crystal  space group  case  functional  result  observed
ZnMoN2 (zinc molybdenum nitride)  #194  -  r2SCAN  formation enthalpy -0.42 eV per atom  -
spinel Y2CdSe4  #227  gap: G0W0, wavelength: 589, thickness: 500  an independent-particle absorption spectrum (r²SCAN+rVV10, shifted to G0W0's gap)  calculated offset of the absorption edge above Eg 0.07 eV; n(589 nm) 2.60; birefringence Δn at 589 nm 0.000  -
NaLiPb2F6 (sodium lithium lead fluoride)  #143  -  HSE06  calculated band gap Eg 6.09 eV  -
Mn2Cr4Se7S  #160  -  r2SCAN  ρ 5.05 g/cm3; formation energy with respect to competing phases 4 meV per atom; cohesive energy per atom 3.85 eV per atom  -
CuCrO2  R-3m  -  PBE  ρ 5.55 g/cm3; formation energy with respect to competing phases 3 meV per atom; cohesive energy per atom 4.90 eV per atom  -
Cs-Au-Hg compound CsAuHg  #121  -  r2SCAN  formation enthalpy -0.23 eV per atom  -
Cs6Fe2Cl7F5  #123  -  r²SCAN+U+rVV10  ρ 3.99 g/cm3; formation energy with respect to competing phases 41 meV per atom  -
Na2Fe2OS2  I4/mmm  -  r²SCAN+rVV10  degree of spin polarisation of a current flowing in the best direction 0.0 %; maximum altermagnetic spin splitting 0.00 eV; average altermagnetic spin splitting 0.000 eV; energy by which the lowest altermagnetic ordering is favored over its best non-AM competitor -32.6 meV per magnetic atom  -
manganese(II) oxide (MnO)  #176  -  r²SCAN+U  total magnetic moment per atom 0.00 μB/atom  -
4H-barium manganite  #194  -  r²SCAN+U  maximum local moment m_max 2.56 μ_B; magnetisation μ0M 0.00 T; ferromagnetic stabilization energy relative to the lowest competing magnetic order -56 meV per magnetic atom  BaMnO3 (P63cm): ordered moment 1.31 μB (for Mn, at 1.7 K, by neutron diffraction, on a powder)
TlAgSe (thallium silver selenide)  #62  -  HSE06  calculated band gap Eg 1.15 eV  -
gallium niobate (GaNbO4)  #12  -  r2SCAN  ε_elec from r2SCAN 4.21  -